Computed values

[hybrid DFT (HSE06)] cubic lithium hydroxide (P213): calculated band gap = 6.5 eV
[DFT (PBE)] tetragonal Cu2BaS2 (I4/mmm): calculated band gap = 0.6 eV [experimental value: Cu2BaS2 (α, Pnma): band gap = 2.3 eV]
[hybrid DFT (HSE06)] Bi2TaO4(AsO4) (I-4): calculated band gap = 4.6 eV
[hybrid DFT (HSE06)] orthorhombic thallium iodide (Cmcm): calculated band gap = 2.6 eV [experimental value: band gap = 2.8 eV]
[hybrid DFT (HSE06)] orthorhombic H2B2P2O7 (P21212): calculated band gap = 8.2 eV
[DD-r2SCANH with spin-orbit coupling] SrSnN2 (I-42d): calculated band gap = 2.6 eV
[DFT (PBE)] hexagonal Al2Ir3Th (P6/mmm): calculated band gap = 0.0 eV
[hybrid DFT (HSE06)] monoclinic ordered BiI0.5Br0.5 (C2/m): calculated band gap = 0.9 eV [experimental value: BiI0.5Br0.5 (alloy, C2/m): band gap = 0.1 eV (77 K, laser ARPES on cleaved)]
[hybrid DFT (HSE06)] rhombohedral Ga4MgN4 (R-3m): calculated band gap = 2.2 eV
[hybrid DFT (HSE06)] arsenopyrite-type FeAsTe: calculated band gap = 1.5 eV
[r2SCAN+rVV10] MgGa2Se4 (I-4): calculated band gap = 2.5 eV [experimental value: band gap = 2.96 eV (defect chalcopyrite-like, tetragonal, powder, 300 K, UV-Vis-NIR diffuse reflectance)]
[DD-r2SCANH with spin-orbit coupling] rhombohedral TiZrCa2O6 (R3): calculated band gap = 5.7 eV
[G0W0 with spin-orbit coupling] monoclinic SnICl (P21/m): calculated band gap = 3.5 eV
[DFT (r2SCAN)] triclinic K3Na3NO2Br5 (P-1): calculated band gap = 3.0 eV
[r2SCAN+rVV10] InBF4 (P4/nmm): calculated band gap = 4.6 eV
[G0W0 with spin-orbit coupling] delafossite AgLuO2 (R-3m): calculated band gap = 3.9 eV